Calculated properties

BiVSe4 in P-6m2 was studied in PBE+D3(BJ), where its magnetic moment equals 0.2 Bohr magnetons per atom.
Within PBEsol, Mn6MgInC2 in Fm-3m (ferromagnetic (111) planes stacked antiferromagnetically) is found to have a magnetic moment of 0.1 Bohr magnetons per atom.
LiTiCo6C2 in P4/mmm was studied in PBE, where its magnetic moment equals 0.1 Bohr magnetons per atom.
Within PBE+U, CsFeGe3O8 in C2 is found to have a magnetic moment of 0.0 Bohr magnetons per atom.
D022 Mn3Ga (uniaxial [100] strain of +1%) was studied in PBEsol, where its magnetic moment equals 0.4 Bohr magnetons per atom. As measured, unstrained Mn3Ga (D0_22, I4/mmm) has a saturation moment per atom of 0.1 μB.
TiV3O6 in R3 (+0.5% biaxial strain in the (0001) plane) was studied in PBEsol, where its magnetic moment equals 0.1 Bohr magnetons per atom.
InSbNi2O6 in R3 ((0001) biaxial strain, ε∥ = -3%, ε⊥ = 0) was studied in PBEsol, where its magnetic moment equals 0.0 Bohr magnetons per atom.
Within PBE, Fe2TiO5 in Cmc21 (uniaxial [100] strain of +1.5%) is found to have a magnetic moment of 0.0 Bohr magnetons per atom.
Within PBE, RhFe in Pm-3m (fixed CoFe cell) is found to have a magnetic moment of 1.6 Bohr magnetons per atom. As measured, unstrained RhFe (CsCl-type, Pm-3m) has a saturation moment per atom of 1.85 μB (polycrystal, 52.0 at.% Rh; high-temperature ferromagnetic phase, extrapolated to 0 K, magnetization).
Within PBEsol, CoNi3 in Cmmm ((001) biaxial strain, ε∥ = +2%, ε⊥ = 0) is found to have a magnetic moment of 0.9 Bohr magnetons per atom. In the lab, unstrained Co0.25Ni0.75 (alloy, Fm-3m) shows a saturation moment per atom of 0.89 μB.
FeBr3 in R-3 ((0001) biaxial strain, ε∥ = +2.4%, ε⊥ = 0) was studied in HSE03, where its magnetic moment equals 0.0 Bohr magnetons per atom.
Within LDA, VW2MoS8 in P3m1 (at 0.5 GPa) is found to have a magnetic moment of 0.0 Bohr magnetons per atom.
Within r2SCAN, NaCr4Co3O12 in Im-3 is found to have a magnetic moment of 0.2 Bohr magnetons per atom.
Within LAK, HfV in P-6m2 is found to have a magnetic moment of 0.7 Bohr magnetons per atom.
MgCu3O4 in P-43m (at 4 GPa) was studied in LDA, where its magnetic moment equals 0.0 Bohr magnetons per atom.
Within PBEsol, HfZrVSe6 in P3m1 is found to have a magnetic moment of 0.1 Bohr magnetons per atom.
Within PBE, Ba2YRuO6 in Fm-3m is found to have a magnetic moment of 0.3 Bohr magnetons per atom.
Within PBEsol, Fe3NiB2 in Fmm2 is found to have a magnetic moment of 1.0 Bohr magnetons per atom.
L10 NiFe in P4/mmm was studied in r2SCAN+rVV10, where its magnetic moment equals 1.8 Bohr magnetons per atom. When Fe0.5Ni0.5 (alloy, Fm-3m) is measured, the saturation moment per atom is 1.65 μB (magnetisation).
L12 Ni3Fe in Pm-3m was studied in LDA, where its magnetic moment equals 1.2 Bohr magnetons per atom. In the lab, it shows a saturation moment per atom of 1.2 μB (Cu3Au type, ordered, approximate).
Within PBE, Fe8Co7Ni in P4/mmm (biaxially strained by -3% in the (001) plane) is found to have a magnetic moment of 2.2 Bohr magnetons per atom.
Within PBE+U, Ba6MnCo3O12 in C2 is found to have a magnetic moment of 0.3 Bohr magnetons per atom.
CrZrCN in P4/mmm (fixed VZrCN cell) was studied in PBEsol, where its magnetic moment equals 0.6 Bohr magnetons per atom.
Within PBE, FeAg12Cd3 in Pmm2 is found to have a magnetic moment of 0.2 Bohr magnetons per atom.
Within r2SCAN, A-type Eu2O3 (fixed Pr2O3 cell) is found to have a magnetic moment of 2.4 Bohr magnetons per atom.
K2Ni2Ge2O7 in P-31m was studied in PBE+U, where its magnetic moment equals 0.0 Bohr magnetons per atom.
Within PBEsol, Eu3FeO in Pm-3m (biaxially strained by -2% in the (110) plane) is found to have a magnetic moment of 4.7 Bohr magnetons per atom.
CsNi4F13 in I-4 was studied in r2SCAN, where its magnetic moment equals 0.0 Bohr magnetons per atom.
Within vdW-DF-cx, Sr2RuZrO6 in P4/mmm (at 8 GPa) is found to have a magnetic moment of 0.0 Bohr magnetons per atom.
LaBiFe2O6 in R32 (biaxially strained by -0.8% in the (0001) plane) was studied in PBEsol, where its magnetic moment equals 0.6 Bohr magnetons per atom.
Within rSCAN, Heusler Co2MnGa in Fm-3m is found to have a magnetic moment of 1.1 Bohr magnetons per atom. In the lab, Co2MnGa (Fm-3m) shows a saturation moment per atom of 1 μB (L21 full Heusler, single crystal, SQUID magnetometry).
Within WC, CoO in R3m (remark: doubtful: the cell's symmetry or starting geometry may have kept it from a lower structure) is found to have a magnetic moment of 0.0 Bohr magnetons per atom.